Calculated properties

ZnMgO2 in Cmmm, (001)-plane biaxial strain: +0.8% by PBE+D3 -> average volume per atom 12.8 Å^3/atom
Cr3Se4, freestanding sheet by PW91 -> magnetization M 1.42 μB/atom
InGaB2N4 in Pm by r²SCAN -> theoretical electronic band gap 1.05 eV
Ni2CuSn in F-43m by WC -> enthalpy of formation -0.02 eV per atom
tripotassium bismuthide in Fm-3m, P = 2 GPa by GGA-PBE -> average volume per atom 36.5 Å^3/atom [lab value: K3Bi (P63/mmc) at ambient pressure: volume = 45.17 Å³/atom (diffraction)]
WPCl, sheet by GGA-PBE -> softest optical mode frequency at q = 0 (negative if unstable) 207.3 cm^-1
Sn2Cd2AsP3 in Fmm2 by GGA-PBEsol -> theoretical electronic band gap 0.00 eV
Zn4Mg3S3Se4 in Imm2, (001)-plane biaxial strain: -3% by GGA-PBEsol -> conduction-band effective mass 0.16 m0
Ta2Mo in P-3m1 by PET-OMat-S (machine-learned potential) (remark: without LO-TO splitting) -> highest Γ-point phonon frequency 189 cm^-1
Al6GaInN8 in Pm by GGA-PBEsol -> theoretical minimum direct band gap 2.447 eV
Pb2SSe in R-3m by PET-OMat-S (machine-learned potential) -> enthalpy of formation -0.56 eV per atom
delta-hafnium(III) nitride, P = 10 GPa by GGA-PBE -> C44 126.0 GPa, Hill-averaged Poisson ratio 0.264, v_L (polycrystal) 6.218 km/s, S-wave velocity of the polycrystalline material 3.519 km/s, Debye characteristic temperature from elastic data 519.8 K [lab value: HfN (B1, Fm-3m) at ambient pressure: Debye temperature = 421 K (calorimetric, computed per mole of metal atoms, not per mole of all atoms, low-temperature specific heat); HfN (cubic, Fm-3m) at ambient pressure: Poisson's ratio = 0.25; HfN (rock salt, Fm-3m) at ambient pressure: C44 = 150 GPa]
Ba2SrSi6 in P-3m1, -0.75% biaxial strain in the (10-10) plane by PET-OMAD-S (machine-learned potential) -> energy difference ΔE with respect to the unstrained lattice 0.628 meV per atom, average of the two in-plane principal stresses (tension taken as positive) -0.564 GPa
NiPdB2 in Pmn2_1 by GGA-PBEsol -> ρ_calc 8.561 g/cm^3, mean nearest-neighbor separation 1.973 angstrom, lattice constant a 3.026 angstrom, lattice parameter b 5.857 angstrom, c 4.088 angstrom, mean distance between the palladium site and the 7 closest atoms 2.351 angstrom
SnO in Cmce by HSE06@PBE -> theoretical electronic band gap 2.08 eV [lab value: SnO (P4/nmm): band gap = 0.7 eV (indirect, approximate)]
Al7Pt in R-3m by PET-OMat-S (machine-learned potential) (remark: without LO-TO splitting) -> highest Γ-point phonon frequency 347 cm^-1
In6AlP7 in I-4m2 by GGA-PBE (remark: doubtful: it includes the strain energy of another functional's geometry) -> enthalpy of formation -0.27 eV per atom
Nb3AsP2 in Cm, (010)-plane biaxial strain: +1% by GGA-PBEsol -> average volume per atom 16.3 Å^3/atom
HfTiCN in P4/mmm, (001)-plane biaxial strain: +1% by GGA-PBE -> average volume per atom 11.3 Å^3/atom
Cr2PAs in Pmn21, +3% uniaxial strain along [010], other dimensions held by GGA-PBE -> mean nearest-neighbor separation 2.357 angstrom, shortest P–X distance (X in the first shell) 2.312 angstrom, longest P–neighbour distance in the first coordination sphere 2.851 angstrom
B2 TiAl in Pm-3m by SCAN -> density of states N(E) averaged over approximately E_F ± 0.2 eV 0.946 states/eV per atom, avg. Fermi velocity v_F 3.174 10⁵ m/s
orthorhombic tridymite (SiO2) in C2221 by GGA-PBE -> static dielectric constant 4.0 [lab value: SiO2 (amorphous): static permittivity = 3.78 (298 K)]
antiperovskite InTi3C in Pm-3m by GGA-PBEsol -> density of states N(E) averaged over approximately E_F ± 0.2 eV 0.672 states/eV per atom, orientationally averaged unscreened plasma frequency 2.833 eV, orientationally averaged ρλ figure of merit 16.06 10⁻¹⁶ Ω m²
ditantalum pentoxide in Cmmm, uniaxial strain ε = +3% along [100] by GGA-PBE -> lattice constant a 3.987 angstrom, lattice parameter b 12.95 angstrom, c 3.886 angstrom, ρ_calc 7.312 g/cm^3, mean nearest-neighbor separation 1.961 angstrom, shortest Ta–X distance (X in the first shell) 1.916 angstrom [lab value: unstrained Ta2O5 (phase not stated): density = 8.2 g/cm³ (given as specific gravity)]